DFT results

Within PET-OMAD-S (machine-learned potential), zircon-type lanthanum vanadate is found to have a modulus of rigidity (Hill average) of 30.03 GPa, a Young's modulus E in the Hill approximation of 77.24 GPa, an elastic stiffness c11 of 104.0 GPa, an elastic stiffness c12 of 4.02 GPa, an elastic stiffness c13 of 44.31 GPa and an elastic stiffness c33 of 208.0 GPa.
ordered Si₀.₅Ge₀.₅ [Pmma] was studied in r2SCAN meta-GGA, where its modulus of rigidity (Hill average) equals 62.80 GPa, its Young's modulus E in the Hill approximation equals 151.3 GPa, its E − E_ZB equals -4.01 meV atom⁻¹, its Poisson's ratio (Voigt–Reuss–Hill average) equals 0.205 and its H_V (empirical estimate) equals 9.483 GPa.
Within DFT (PBEsol), magnesium gallate [Cmcm] is found to have a modulus of rigidity (Hill average) of 89.07 GPa, a Young's modulus E in the Hill approximation of 231.1 GPa, a Poisson's ratio (Voigt–Reuss–Hill average) of 0.297, a speed of sound (longitudinal, polycrystalline) of 7.344 km s⁻¹ and a transverse elastic wave velocity in the polycrystal of 3.943 km s⁻¹.
TiMoCu [P4/nmm] was studied in PET-MAD-S 1.6 (machine-learned potential), where its modulus of rigidity (Hill average) equals 73.76 GPa, its Young's modulus E in the Hill approximation equals 190.6 GPa, its elastic stiffness c11 equals 229.7 GPa, its elastic stiffness c12 equals 128.9 GPa, its elastic stiffness c13 equals 98.26 GPa and its elastic stiffness c33 equals 261.6 GPa.
TaZr₂Mo₅ [I4/mmm] was studied in PET-OMAD-S (machine-learned potential), where its modulus of rigidity (Hill average) equals 45.89 GPa, its Young's modulus E in the Hill approximation equals 126.7 GPa, its elastic stiffness c11 equals 238.5 GPa, its elastic stiffness c12 equals 177.8 GPa, its elastic stiffness c13 equals 125.2 GPa and its elastic stiffness c33 equals 258.7 GPa.
Within DFT (PBEsol), LiPbP [P4/nmm] is found to have a modulus of rigidity (Hill average) of 26.35 GPa, a Young's modulus E in the Hill approximation of 67.63 GPa, an elastic stiffness c11 of 95.56 GPa, an elastic stiffness c12 of 34.27 GPa and an elastic stiffness c13 of 28.71 GPa.
Within SevenNet-0 (machine-learned potential), Ti₂NbCuAl₄ [Pmmm] is found to have a modulus of rigidity (Hill average) of 24.11 GPa, a Young's modulus E in the Hill approximation of 67.83 GPa, a Poisson's ratio (Voigt–Reuss–Hill average) of 0.407, a speed of sound (longitudinal, polycrystalline) of 5.682 km s⁻¹, a transverse elastic wave velocity in the polycrystal of 2.253 km s⁻¹ and an elastic Debye temperature θ_D of 303.3 K.
Within PET-OMAD-S (machine-learned potential), CsCl-type ruthenium aluminide is found to have a modulus of rigidity (Hill average) of 98.94 GPa, a Young's modulus E in the Hill approximation of 255.6 GPa, an elastic stiffness c11 of 299.8 GPa, an elastic stiffness c12 of 157.2 GPa, an elastic stiffness c44 of 123.2 GPa and a highest Γ-point phonon frequency of the simulation cell of 354.7 1/cm. Experiment gives RuAl (Pm-3m) a shear modulus of 106 GPa (polycrystal, experimental column of Table 8) and a Young's modulus of 267 GPa.
Within PET-OMat-S (machine-learned potential), Ni₃PtAl₄ [Pmmm] is found to have a modulus of rigidity (Hill average) of 57.80 GPa, a Young's modulus E in the Hill approximation of 155.1 GPa, a Poisson's ratio (Voigt–Reuss–Hill average) of 0.342, a speed of sound (longitudinal, polycrystalline) of 5.564 km s⁻¹, a transverse elastic wave velocity in the polycrystal of 2.727 km s⁻¹ and an elastic Debye temperature θ_D of 389.9 K.
Fe₃CoNi [Cmcm] was studied in PET-OMat-S (machine-learned potential), where its modulus of rigidity (Hill average) equals 51.61 GPa, its Young's modulus E in the Hill approximation equals 140.3 GPa, its highest Γ-point phonon frequency of the simulation cell equals 299.5 1/cm, its Poisson's ratio (Voigt–Reuss–Hill average) equals 0.359, its speed of sound (longitudinal, polycrystalline) equals 5.309 km s⁻¹ and its transverse elastic wave velocity in the polycrystal equals 2.489 km s⁻¹.
ordered Sc₀.₅Al₀.₅N [Pmmm] was studied in DFT (PBEsol), where its modulus of rigidity (Hill average) equals 170.6 GPa, its Young's modulus E in the Hill approximation equals 411.0 GPa, its Poisson's ratio (Voigt–Reuss–Hill average) equals 0.204, its speed of sound (longitudinal, polycrystalline) equals 10.42 km s⁻¹ and its transverse elastic wave velocity in the polycrystal equals 6.351 km s⁻¹.
BaSr2O3 [Immm] was studied in rigid-ion Morse (force field), where its modulus of rigidity (Hill average) equals 21.86 GPa, its Young's modulus E in the Hill approximation equals 57.97 GPa, its Poisson's ratio (Voigt–Reuss–Hill average) equals 0.326, its speed of sound (longitudinal, polycrystalline) equals 4.049 km s⁻¹, its transverse elastic wave velocity in the polycrystal equals 2.058 km s⁻¹ and its elastic Debye temperature θ_D equals 255.9 K.
Within PET-OMAD-S (machine-learned potential), magnesium orthogermanate [Imma] is found to have a modulus of rigidity (Hill average) of 87.82 GPa, a Young's modulus E in the Hill approximation of 220.8 GPa, a Poisson's ratio (Voigt–Reuss–Hill average) of 0.257, a speed of sound (longitudinal, polycrystalline) of 7.986 km s⁻¹, a transverse elastic wave velocity in the polycrystal of 4.566 km s⁻¹ and an elastic Debye temperature θ_D of 691.3 K. In the lab, Mg2GeO4 (Pnma) shows a longitudinal speed of sound of 7.4 km/s (polycrystal, 98.3% dense, 293 K, ultrasonic). In the lab, Mg2GeO4 (olivine structure, Pnma) shows a transverse speed of sound of 4.4 km/s (polycrystal, bulk density 4.028 g/cm3). In the lab, Mg2GeO4 (spinel, Fd-3m) shows a shear modulus of 110 GPa (single crystal, 298 K).
Al3GaSb2Bi2 [Fmm2] was studied in MACE-MPA-0 (machine-learned potential), where its modulus of rigidity (Hill average) equals 20.94 GPa, its Young's modulus E in the Hill approximation equals 55.11 GPa, its highest Γ-point phonon frequency of the simulation cell equals 273.1 1/cm, its alloy formation enthalpy from the P4̄m2 parent compounds Ga₂SbBi and Al₂SbBi equals -1.093 meV atom⁻¹, its Poisson's ratio (Voigt–Reuss–Hill average) equals 0.316 and its speed of sound (longitudinal, polycrystalline) equals 3.808 km s⁻¹.
Au₂Cu₃ [R3̄m] was studied in EAM (force field), where its modulus of rigidity (Hill average) equals 36.03 GPa, its Young's modulus E in the Hill approximation equals 99.01 GPa, its elastic stiffness c11 equals 193.3 GPa, its elastic stiffness c12 equals 106.6 GPa, its elastic stiffness c13 equals 95.08 GPa and its elastic stiffness c33 equals 200.4 GPa.
Ti₃NbAl₄ [C2] was studied in MACE-MPA-0 (machine-learned potential), where its modulus of rigidity (Hill average) equals 68.42 GPa, its Young's modulus E in the Hill approximation equals 174.6 GPa, its Poisson's ratio (Voigt–Reuss–Hill average) equals 0.276, its speed of sound (longitudinal, polycrystalline) equals 7.113 km s⁻¹, its transverse elastic wave velocity in the polycrystal equals 3.959 km s⁻¹ and its elastic Debye temperature θ_D equals 516.9 K.
Within SOGGA, FrBiF₆ [R3̄] is found to have a modulus of rigidity (Hill average) of 5.75 GPa, a Young's modulus E in the Hill approximation of 14.72 GPa, an elastic stiffness c11 of 22.78 GPa, an elastic stiffness c12 of 5.88 GPa and an elastic stiffness c13 of 4.11 GPa.
KLiSe [P-6m2] was studied in SevenNet-0 (machine-learned potential), where its modulus of rigidity (Hill average) equals 14.03 GPa, its Young's modulus E in the Hill approximation equals 34.66 GPa, its elastic stiffness c11 equals 50.49 GPa, its elastic stiffness c12 equals 15.81 GPa, its elastic stiffness c13 equals 7.66 GPa and its elastic stiffness c33 equals 37.07 GPa.
Zn3Hg3SeTe5 [Pmm2] was studied in PET-OMat-S+D3(BJ) (machine-learned potential), where its modulus of rigidity (Hill average) equals 16.31 GPa, its Young's modulus E in the Hill approximation equals 43.67 GPa, its Poisson's ratio (Voigt–Reuss–Hill average) equals 0.338, its speed of sound (longitudinal, polycrystalline) equals 3.120 km s⁻¹, its transverse elastic wave velocity in the polycrystal equals 1.542 km s⁻¹ and its elastic Debye temperature θ_D equals 164.8 K.
Within PET-OMAD-S (machine-learned potential), Y₂LiSn [P4/mmm] is found to have a modulus of rigidity (Hill average) of 29.76 GPa, a Young's modulus E in the Hill approximation of 74.26 GPa, an elastic stiffness c11 of 93.03 GPa, an elastic stiffness c12 of 11.74 GPa, an elastic stiffness c13 of 39.80 GPa and an elastic stiffness c33 of 73.48 GPa.
Within DFT (PBEsol), Ga₃AlN₃P [R3m] is found to have a modulus of rigidity (Hill average) of 81.69 GPa, a Young's modulus E in the Hill approximation of 207.2 GPa, an elastic stiffness c11 of 280.6 GPa, an elastic stiffness c12 of 95.51 GPa and an elastic stiffness c13 of 73.21 GPa.
Within MACE-MPA-0 (machine-learned potential), Ta₆PdSb [Pm3̄] is found to have a modulus of rigidity (Hill average) of 76.17 GPa, a Young's modulus E in the Hill approximation of 205.9 GPa, an elastic stiffness c11 of 372.0 GPa, an elastic stiffness c12 of 161.2 GPa, an elastic stiffness c44 of 61.15 GPa and a Poisson's ratio (Voigt–Reuss–Hill average) of 0.352.
Within MACE-MPA-0 (machine-learned potential), LuSb₂O₄Cl [P4/mmm] is found to have a modulus of rigidity (Hill average) of 46.36 GPa, a Young's modulus E in the Hill approximation of 117.6 GPa, an elastic stiffness c11 of 187.6 GPa, an elastic stiffness c12 of 101.2 GPa, an elastic stiffness c13 of 34.78 GPa and an elastic stiffness c33 of 105.1 GPa.
Within PET-OMat-S (machine-learned potential), NbCu₂ [Immm] (remark: doubtful: it relaxed to a cell whose proportions differ from the given one's by over 8%) is found to have a modulus of rigidity (Hill average) of 44.72 GPa, a Young's modulus E in the Hill approximation of 122.8 GPa, a Poisson's ratio (Voigt–Reuss–Hill average) of 0.372, a speed of sound (longitudinal, polycrystalline) of 5.032 km s⁻¹, a transverse elastic wave velocity in the polycrystal of 2.269 km s⁻¹ and an elastic Debye temperature θ_D of 316.0 K.
Hf₃ZnCd₂Ga₆ [C2/m] was studied in PET-OMat-S (machine-learned potential), where its modulus of rigidity (Hill average) equals 42.37 GPa, its Young's modulus E in the Hill approximation equals 110.2 GPa, its highest Γ-point phonon frequency of the simulation cell equals 191.1 1/cm, its alloy formation enthalpy from the P4/mmm parent compounds HfZnGa₂ and HfCdGa₂ equals 6.965 meV atom⁻¹, its Poisson's ratio (Voigt–Reuss–Hill average) equals 0.301 and its speed of sound (longitudinal, polycrystalline) equals 3.938 km s⁻¹.
AgAlSTe [Cc] was studied in PET-MAD-S 1.6 (machine-learned potential), where its modulus of rigidity (Hill average) equals 17.83 GPa, its Young's modulus E in the Hill approximation equals 48.02 GPa, its Poisson's ratio (Voigt–Reuss–Hill average) equals 0.347, its speed of sound (longitudinal, polycrystalline) equals 3.987 km s⁻¹, its transverse elastic wave velocity in the polycrystal equals 1.932 km s⁻¹ and its elastic Debye temperature θ_D equals 219.3 K.
CoAlGe [P4/nmm] was studied in PET-OMat-S (machine-learned potential), where its modulus of rigidity (Hill average) equals 61.42 GPa, its Young's modulus E in the Hill approximation equals 157.4 GPa, its elastic stiffness c11 equals 190.7 GPa, its elastic stiffness c12 equals 52.78 GPa, its elastic stiffness c13 equals 87.87 GPa and its elastic stiffness c33 equals 273.8 GPa.
Ag₂CdSnS₂Se₂ [Fmm2] was studied in DFT (PBEsol), where its modulus of rigidity (Hill average) equals 14.51 GPa, its Young's modulus E in the Hill approximation equals 40.15 GPa, its Poisson's ratio (Voigt–Reuss–Hill average) equals 0.383, its speed of sound (longitudinal, polycrystalline) equals 3.746 km s⁻¹, its transverse elastic wave velocity in the polycrystal equals 1.629 km s⁻¹ and its elastic Debye temperature θ_D equals 186.4 K.
Within DFT (PBEsol), BaAg₂Sn₃ [P6/mmm] is found to have a modulus of rigidity (Hill average) of 15.19 GPa, a Young's modulus E in the Hill approximation of 41.75 GPa, an elastic stiffness c11 of 69.44 GPa, an elastic stiffness c12 of 41.11 GPa, an elastic stiffness c13 of 44.25 GPa and an elastic stiffness c33 of 112.1 GPa.
SrLuAgS₃ [Cmcm] was studied in PET-OMAD-S (machine-learned potential), where its modulus of rigidity (Hill average) equals 20.38 GPa, its Young's modulus E in the Hill approximation equals 54.16 GPa, its highest Γ-point phonon frequency of the simulation cell equals 290.5 1/cm, its Poisson's ratio (Voigt–Reuss–Hill average) equals 0.329, its speed of sound (longitudinal, polycrystalline) equals 3.656 km s⁻¹ and its transverse elastic wave velocity in the polycrystal equals 1.846 km s⁻¹.
Within DFT (PBEsol), PdSeO4 [C2/c] is found to have a modulus of rigidity (Hill average) of 10.74 GPa, a Young's modulus E in the Hill approximation of 27.75 GPa, a Poisson's ratio (Voigt–Reuss–Hill average) of 0.292, a speed of sound (longitudinal, polycrystalline) of 2.893 km s⁻¹ and a transverse elastic wave velocity in the polycrystal of 1.569 km s⁻¹.
Within DFT (PBEsol), NaIn₃Sb₂Te₂ [P4̄m2] is found to have a modulus of rigidity (Hill average) of 7.42 GPa, a Young's modulus E in the Hill approximation of 20.58 GPa, an elastic stiffness c11 of 55.65 GPa, an elastic stiffness c12 of 13.91 GPa, an elastic stiffness c13 of 23.18 GPa and an elastic stiffness c33 of 42.39 GPa.